Simulation summary

Crystal & Space group & System & Theory & Result & experimental value \\
\hline
Be2B2O5 & Cmc21 & temperature: 300 & r2SCAN meta-GGA & r2SCAN Boltzmann-transport lattice thermal conductivity κ$_l$ along the best-conducting direction at room temperature 87.53 W/(m·K); direction-averaged phonon thermal conductivity of the isotopically pure crystal at room temperature from the Boltzmann transport equation with r2SCAN 65.60 W/(m·K); four-phonon scattering fraction for heat-carrying modes at room temperature from the Boltzmann transport equation with r2SCAN 2.3 %; MFP below which phonons contribute 50% of κ$_{lat}$ at room temperature (r²SCAN, BTE) 132.9 nm; lattice thermal conductivity along the a axis at room temperature from the Boltzmann transport equation with r2SCAN 45.00 W/(m·K); r2SCAN lattice thermal conductivity κ$_L$ in the b direction at room temperature from the phonon Boltzmann equation 61.86 W/(m·K) & - \\
tetragonal CuZnAuSiTe$_4$ & I$\bar{4}$, #82 & temperature: 300 & r²SCAN+rVV10 & r2SCAN Boltzmann-transport lattice thermal conductivity κ$_l$ along the best-conducting direction at room temperature 1.14 W/(m·K); direction-averaged phonon thermal conductivity of the isotopically pure crystal at room temperature from the Boltzmann transport equation with r2SCAN 1.06 W/(m·K); four-phonon scattering fraction for heat-carrying modes at room temperature from the Boltzmann transport equation with r2SCAN 22.9 %; MFP below which phonons contribute 50% of κ$_{lat}$ at room temperature (r²SCAN, BTE) 18.4 nm; lattice thermal conductivity along the a axis at room temperature from the Boltzmann transport equation with r2SCAN 1.14 W/(m·K); r2SCAN lattice thermal conductivity κ$_L$ in the b direction at room temperature from the phonon Boltzmann equation 1.14 W/(m·K) & - \\
rhombohedral Ca$_3$Mg$_3$Al$_4$C$_4$O$_4$ & R$\bar{3}$m, #166 & temperature: 300, grain: 20 & r2SCAN meta-GGA & r2SCAN Boltzmann-transport lattice thermal conductivity κ$_l$ along the best-conducting direction at room temperature 6.81 W/(m·K); direction-averaged phonon thermal conductivity of the isotopically pure crystal at room temperature from the Boltzmann transport equation with r2SCAN 6.44 W/(m·K); four-phonon scattering fraction for heat-carrying modes at room temperature from the Boltzmann transport equation with r2SCAN 16.6 %; MFP below which phonons contribute 50% of κ$_{lat}$ at room temperature (r²SCAN, BTE) 8.1 nm; lattice thermal conductivity along the a axis at room temperature from the Boltzmann transport equation with r2SCAN 6.81 W/(m·K); r2SCAN lattice thermal conductivity κ$_L$ in the b direction at room temperature from the phonon Boltzmann equation 6.81 W/(m·K) & - \\
monoclinic Cs$_4$GaAlBi$_4$ & P2$_1$/m, #11 & temperature: 300 & r2SCAN meta-GGA & r2SCAN Boltzmann-transport lattice thermal conductivity κ$_l$ along the best-conducting direction at room temperature 0.35 W/(m·K); direction-averaged phonon thermal conductivity of the isotopically pure crystal at room temperature from the Boltzmann transport equation with r2SCAN 0.27 W/(m·K); four-phonon scattering fraction for heat-carrying modes at room temperature from the Boltzmann transport equation with r2SCAN 16.6 %; MFP below which phonons contribute 50% of κ$_{lat}$ at room temperature (r²SCAN, BTE) 17.2 nm; lattice thermal conductivity along the a axis at room temperature from the Boltzmann transport equation with r2SCAN 0.21 W/(m·K); r2SCAN lattice thermal conductivity κ$_L$ in the b direction at room temperature from the phonon Boltzmann equation 0.25 W/(m·K) & - \\
cubic Ac$_2$Sn$_2$O$_7$ & Fd$\bar{3}$m, #227 & temperature: 300, grain: 20 & r2SCAN meta-GGA & r2SCAN Boltzmann-transport lattice thermal conductivity κ$_l$ along the best-conducting direction at room temperature 6.82 W/(m·K); direction-averaged phonon thermal conductivity of the isotopically pure crystal at room temperature from the Boltzmann transport equation with r2SCAN 6.85 W/(m·K); four-phonon scattering fraction for heat-carrying modes at room temperature from the Boltzmann transport equation with r2SCAN 9.9 %; MFP below which phonons contribute 50% of κ$_{lat}$ at room temperature (r²SCAN, BTE) 79.2 nm; lattice thermal conductivity along the a axis at room temperature from the Boltzmann transport equation with r2SCAN 6.82 W/(m·K); r2SCAN lattice thermal conductivity κ$_L$ in the b direction at room temperature from the phonon Boltzmann equation 6.82 W/(m·K) & - \\
cubic Cs$_4$Pb$_3$Sn & P$\bar{4}$3n, #218 & temperature: 300 & r2SCAN meta-GGA & r2SCAN Boltzmann-transport lattice thermal conductivity κ$_l$ along the best-conducting direction at room temperature 0.19 W/(m·K); direction-averaged phonon thermal conductivity of the isotopically pure crystal at room temperature from the Boltzmann transport equation with r2SCAN 0.19 W/(m·K); four-phonon scattering fraction for heat-carrying modes at room temperature from the Boltzmann transport equation with r2SCAN 9.0 %; MFP below which phonons contribute 50% of κ$_{lat}$ at room temperature (r²SCAN, BTE) 20.9 nm; lattice thermal conductivity along the a axis at room temperature from the Boltzmann transport equation with r2SCAN 0.19 W/(m·K); r2SCAN lattice thermal conductivity κ$_L$ in the b direction at room temperature from the phonon Boltzmann equation 0.19 W/(m·K) & - \\
wurtzite GaSb & P63mc & temperature: 300 & r²SCAN+rVV10 & r2SCAN Boltzmann-transport lattice thermal conductivity κ$_l$ along the best-conducting direction at room temperature 30.67 W/(m·K); direction-averaged phonon thermal conductivity of the isotopically pure crystal at room temperature from the Boltzmann transport equation with r2SCAN 29.96 W/(m·K); four-phonon contribution to the total scattering rate of heat-carrying phonons at room temperature (dispersion-corrected r2SCAN) 20 %; MFP below which phonons contribute 50% of κ$_{lat}$ at room temperature (r²SCAN, BTE) 270.8 nm; lattice thermal conductivity along the a axis at room temperature from the Boltzmann transport equation with r2SCAN 30.67 W/(m·K); r2SCAN lattice thermal conductivity κ$_L$ in the b direction at room temperature from the phonon Boltzmann equation 30.67 W/(m·K) & GaSb (F-43m): thermal conductivity 40 W/(m K) (300 K) \\
monoclinic RaGeAs$_2$ & P2$_1$/c, #14 & - & r²SCAN+rVV10 & r2SCAN Boltzmann-transport lattice thermal conductivity κ$_l$ along the best-conducting direction at room temperature 1.75 W/(m·K) & - \\
monoclinic HfSnO$_4$ & P2/c, #13 & temperature: 300 & r2SCAN meta-GGA & r2SCAN Boltzmann-transport lattice thermal conductivity κ$_l$ along the best-conducting direction at room temperature 18.05 W/(m·K); direction-averaged phonon thermal conductivity of the isotopically pure crystal at room temperature from the Boltzmann transport equation with r2SCAN 15.96 W/(m·K); four-phonon scattering fraction for heat-carrying modes at room temperature from the Boltzmann transport equation with r2SCAN 2.7 %; MFP below which phonons contribute 50% of κ$_{lat}$ at room temperature (r²SCAN, BTE) 75.7 nm; lattice thermal conductivity along the a axis at room temperature from the Boltzmann transport equation with r2SCAN 16.87 W/(m·K); r2SCAN lattice thermal conductivity κ$_L$ in the b direction at room temperature from the phonon Boltzmann equation 12.54 W/(m·K) & - \\
hexagonal LuGaO$_3$ & P6$_3$cm, #185 & temperature: 300 & r2SCAN meta-GGA & r2SCAN Boltzmann-transport lattice thermal conductivity κ$_l$ along the best-conducting direction at room temperature 17.21 W/(m·K); direction-averaged phonon thermal conductivity of the isotopically pure crystal at room temperature from the Boltzmann transport equation with r2SCAN 15.39 W/(m·K); four-phonon scattering fraction for heat-carrying modes at room temperature from the Boltzmann transport equation with r2SCAN 3.0 %; MFP below which phonons contribute 50% of κ$_{lat}$ at room temperature (r²SCAN, BTE) 140.1 nm; lattice thermal conductivity along the a axis at room temperature from the Boltzmann transport equation with r2SCAN 14.25 W/(m·K); r2SCAN lattice thermal conductivity κ$_L$ in the b direction at room temperature from the phonon Boltzmann equation 14.25 W/(m·K) & - \\
orthorhombic ZnInGeAs$_3$ & C222$_1$, #20 & temperature: 300 & r²SCAN+rVV10 & r2SCAN Boltzmann-transport lattice thermal conductivity κ$_l$ along the best-conducting direction at room temperature 13.31 W/(m·K); direction-averaged phonon thermal conductivity of the isotopically pure crystal at room temperature from the Boltzmann transport equation with r2SCAN 12.45 W/(m·K); four-phonon scattering fraction for heat-carrying modes at room temperature from the Boltzmann transport equation with r2SCAN 10.0 %; MFP below which phonons contribute 50% of κ$_{lat}$ at room temperature (r²SCAN, BTE) 229.2 nm; lattice thermal conductivity along the a axis at room temperature from the Boltzmann transport equation with r2SCAN 13.17 W/(m·K); r2SCAN lattice thermal conductivity κ$_L$ in the b direction at room temperature from the phonon Boltzmann equation 10.47 W/(m·K) & - \\
trigonal Al$_2$Ta$_6$O$_{11}$ & P$\bar{3}$m1, #164 & temperature: 300 & r2SCAN meta-GGA & r2SCAN Boltzmann-transport lattice thermal conductivity κ$_l$ along the best-conducting direction at room temperature 29.89 W/(m·K); direction-averaged phonon thermal conductivity of the isotopically pure crystal at room temperature from the Boltzmann transport equation with r2SCAN 25.94 W/(m·K); four-phonon scattering fraction for heat-carrying modes at room temperature from the Boltzmann transport equation with r2SCAN 1.7 %; MFP below which phonons contribute 50% of κ$_{lat}$ at room temperature (r²SCAN, BTE) 205.2 nm; lattice thermal conductivity along the a axis at room temperature from the Boltzmann transport equation with r2SCAN 29.89 W/(m·K); r2SCAN lattice thermal conductivity κ$_L$ in the b direction at room temperature from the phonon Boltzmann equation 29.89 W/(m·K) & - \\
monoclinic CsRbCd$_2$Al$_2$Te$_6$ & C2/c, #15 & temperature: 300 & r2SCAN meta-GGA & r2SCAN Boltzmann-transport lattice thermal conductivity κ$_l$ along the best-conducting direction at room temperature 0.40 W/(m·K); direction-averaged phonon thermal conductivity of the isotopically pure crystal at room temperature from the Boltzmann transport equation with r2SCAN 0.31 W/(m·K); four-phonon scattering fraction for heat-carrying modes at room temperature from the Boltzmann transport equation with r2SCAN 26.1 %; MFP below which phonons contribute 50% of κ$_{lat}$ at room temperature (r²SCAN, BTE) 2.2 nm; lattice thermal conductivity along the a axis at room temperature from the Boltzmann transport equation with r2SCAN 0.40 W/(m·K); r2SCAN lattice thermal conductivity κ$_L$ in the b direction at room temperature from the phonon Boltzmann equation 0.37 W/(m·K) & - \\
ZnGa2GeN4 & I-42m & temperature: 300, grain: 20 & r2SCAN meta-GGA & r2SCAN Boltzmann-transport lattice thermal conductivity κ$_l$ along the best-conducting direction at room temperature 91.90 W/(m·K); direction-averaged phonon thermal conductivity of the isotopically pure crystal at room temperature from the Boltzmann transport equation with r2SCAN 98.09 W/(m·K); four-phonon scattering fraction for heat-carrying modes at room temperature from the Boltzmann transport equation with r2SCAN 3.4 %; MFP below which phonons contribute 50% of κ$_{lat}$ at room temperature (r²SCAN, BTE) 352.8 nm; lattice thermal conductivity along the a axis at room temperature from the Boltzmann transport equation with r2SCAN 86.96 W/(m·K); r2SCAN lattice thermal conductivity κ$_L$ in the b direction at room temperature from the phonon Boltzmann equation 86.96 W/(m·K) & - \\
orthorhombic CsKSb & Pnma, #62 & temperature: 300 & r²SCAN+rVV10 & r2SCAN Boltzmann-transport lattice thermal conductivity κ$_l$ along the best-conducting direction at room temperature 0.37 W/(m·K); direction-averaged phonon thermal conductivity of the isotopically pure crystal at room temperature from the Boltzmann transport equation with r2SCAN 0.35 W/(m·K); four-phonon scattering fraction for heat-carrying modes at room temperature from the Boltzmann transport equation with r2SCAN 15.6 %; MFP below which phonons contribute 50% of κ$_{lat}$ at room temperature (r²SCAN, BTE) 9.4 nm; lattice thermal conductivity along the a axis at room temperature from the Boltzmann transport equation with r2SCAN 0.34 W/(m·K); r2SCAN lattice thermal conductivity κ$_L$ in the b direction at room temperature from the phonon Boltzmann equation 0.37 W/(m·K) & - \\
CuAu-ordered Ga$_{0.5}$Al$_{0.5}$N & - & temperature: 300, grain: 20 & r2SCAN meta-GGA & r2SCAN Boltzmann-transport lattice thermal conductivity κ$_l$ along the best-conducting direction at room temperature 158.41 W/(m·K); direction-averaged phonon thermal conductivity of the isotopically pure crystal at room temperature from the Boltzmann transport equation with r2SCAN 154.69 W/(m·K); four-phonon scattering fraction for heat-carrying modes at room temperature from the Boltzmann transport equation with r2SCAN 2.1 %; MFP below which phonons contribute 50% of κ$_{lat}$ at room temperature (r²SCAN, BTE) 326.1 nm; lattice thermal conductivity along the a axis at room temperature from the Boltzmann transport equation with r2SCAN 158.41 W/(m·K); r2SCAN lattice thermal conductivity κ$_L$ in the b direction at room temperature from the phonon Boltzmann equation 158.41 W/(m·K) & - \\